{"compound": "cesium tetrachlorocuprate (Cs₂CuCl₄)", "space_group": "Pnma", "method": "r²SCANh", "calculated energy gap [eV]": 2.01}
{"compound": "rutile (titanium dioxide)", "method": "DFT-PBE", "calculated energy gap [eV]": 1.86, "measured": "band gap = 3.03 eV (rutile)"}
{"compound": "zinc-blende AlP", "space_group": "F-43m", "method": "optB88-vdW", "calculated energy gap [eV]": 1.72, "measured": "band gap = 2.45 eV (300 K)"}
{"compound": "Y₂Mo₄O₁₅", "space_group": "P2₁/c", "system": "on the r2SCAN structure", "method": "G₀W₀@r²SCAN", "calculated energy gap [eV]": 5.75, "measured": "optical gap = 3.5 eV (roughly, from a Tauc plot for an indirect gap, at an unstated temperature, by diffuse reflectance, on a powder)"}
{"compound": "NaAsS2", "space_group": "P21/c", "method": "DFT-r2SCAN", "calculated energy gap [eV]": 1.55, "measured": "band gap = 2.23 eV"}
{"compound": "CsTmZnTe₃", "space_group": "Cmcm", "method": "optB86b-vdW", "remark": "4f levels left out", "calculated energy gap [eV]": 1.32}
{"compound": "CdI2-type zirconium diselenide", "system": "on the r2SCAN+rVV10 structure", "method": "DFT-HSE06", "calculated energy gap [eV]": 0.97, "measured": "band gap = 1.1 eV (1T)"}
{"compound": "Pb₂Nb₂O₃(SeO₃)₄", "space_group": "C2/c", "system": "on the r2SCAN structure", "method": "CAM-B3LYP", "calculated energy gap [eV]": 6.84, "measured": "Pb2Nb2O3(SeO3)4 (monoclinic): band gap = 3.15 eV"}
{"compound": "A-type praseodymium(III) oxide", "system": "on the r2SCAN structure", "method": "DD-RSH-CAM", "remark": "4f levels left out", "calculated energy gap [eV]": 6.28, "measured": "band gap = 3.9 eV (single crystal, optical absorption edge)"}
{"compound": "manganese tungstate (MnWO₄)", "space_group": "P2/c", "system": "on the r2SCAN+U structure", "method": "G₀W₀@r²SCAN+U with spin-orbit coupling", "calculated energy gap [eV]": 3.39}
{"compound": "β-iron selenide", "space_group": "P4/nmm", "method": "r²SCAN+rVV10", "calculated energy gap [eV]": 0.62}
{"compound": "TlGaTe2", "space_group": "I4/mcm", "method": "DFT (LDA)", "calculated energy gap [eV]": 0.00, "measured": "band gap = 0.84 eV (thermal gap from electrical transport)"}